Calculated properties

| Formula | Symmetry | Case | Method | Volume per atom [Å³ per atom] | lab value |
|---|---|---|---|---|---|
| CsAlH2 | Cmcm, orthorhombic | - | HSE06 | 24.0 | - |
| La2MgZnN | P4/mmm, tetragonal | - | AM05 | 22.2 | - |
| Sc2InN | R-3m, rhombohedral | - | SevenNet-0 (machine-learned potential) | 17.3 | - |
| Zn5SSe3Te | Imm2 | - | PET-OMat-S (machine-learned potential) | 24.0 | - |
| Au2ZnGeS3Te | Cm, monoclinic | - | HSE06 | 23.7 | - |
| NbO | P4/nmm, tetragonal | - | PBEsol | 11.4 | NbO (Pm-3m): volume 12.44 Å³/atom (diffraction) |
| Li2Mg | Cmcm | - | r²SCAN | 20.7 | - |
| PbTe | P63/mmc | +0.8% uniaxial strain along [11-20] | SevenNet-l3i5 (machine-learned potential) | 35.6 | unstrained PbTe (Fm-3m): volume 33.36 Å³/atom (120 K, diffraction) |
| CaZn7S5Se3 | P3m1 | - | r2SCAN+rVV10 | 21.6 | - |
| GaAl5As6 | P-4m2, tetragonal | - | PET-OMAD-S+D3(BJ) (machine-learned potential) | 22.2 | - |
| Li4SrSb2 | R-3m, rhombohedral | - | r²SCAN | 23.3 | - |
| NiZnGa | Amm2, orthorhombic | - | HSE06 | 15.0 | - |